{"compound": "A15 PtTi3", "system": "Nb_Ti defect, 1 in 24", "method": "PBEsol", "density of states within about 0.4 eV of the Fermi energy [states/eV per atom]": 1.149}
{"compound": "NbW2S4Te2", "space_group": "P1", "system": "neutral W-on-Te antisite (site 1 of 2), 36-atom cell", "method": "r2SCAN", "density of states within about 0.4 eV of the Fermi energy [states/eV per atom]": 0.266}
{"compound": "Sc3Pt7Si4", "space_group": "P-1", "system": "neutral Pt vacancy (next to 5 Pt, 4 Sc and 3 Si), 28-atom cell, from the pure elements", "method": "PBEsol", "E_f [eV]": 2.2}
{"compound": "Fe2SSe", "space_group": "P4mm", "method": "vdW-DF3-opt2", "remark": "doubtful", "density of states within about 0.4 eV of the Fermi energy [states/eV per atom]": 0.696}
{"compound": "NiCo5Fe6(10-10) surface", "space_group": "No. 164", "system": "3.4 Å film", "method": "r2SCAN", "work function φ [eV]": 4.3}
{"compound": "NiV", "space_group": "No. 65", "method": "PBEsol", "mean atomic volume [Å3/atom]": 11}
{"compound": "BiSnAu2In(010) surface", "space_group": "No. 12", "system": "8.9 Å film", "method": "r2SCAN", "surface energy [J m⁻²]": 0.5}
{"compound": "Ti3Zn2O", "space_group": "P4132", "system": "Al substituting for Zn, 1 in 8", "method": "MACE-MPA-0 (machine-learned potential)", "energy of substitution [eV]": -0.5}
{"compound": "β-cobalt monoaluminide", "measured": "a = 2.86 Å", "method": "PBEsol", "a-axis length [angstrom]": 2.822}
{"compound": "ZrTeS4", "system": "Nb_Te defect in a sheet, 1 in 6", "method": "r2SCAN", "energy of substitution [eV]": -3.3}
{"compound": "In2AlGaS3Se", "system": "sheet", "method": "PBEsol+D3", "remark": "doubtful", "electron affinity [eV]": 4.1}
{"compound": "Al3Cr", "space_group": "No. 194", "method": "LDA", "density of states within about 0.2 eV of the Fermi energy [states/eV per atom]": 0.610, "spin polarization near the Fermi level [%]": -7.77, "maximum local spin moment [Bohr magnetons]": 1.889, "magnetocrystalline anisotropy energy E_MCA (positive favors an easy axis) [meV/atom]": 0.001, "volumetric magnetocrystalline anisotropy Kmc (positive for easy axis, negative for easy plane) [MJ/m³]": 0.006, "orbital moment of the most magnetic element [Bohr magnetons]": -0.003}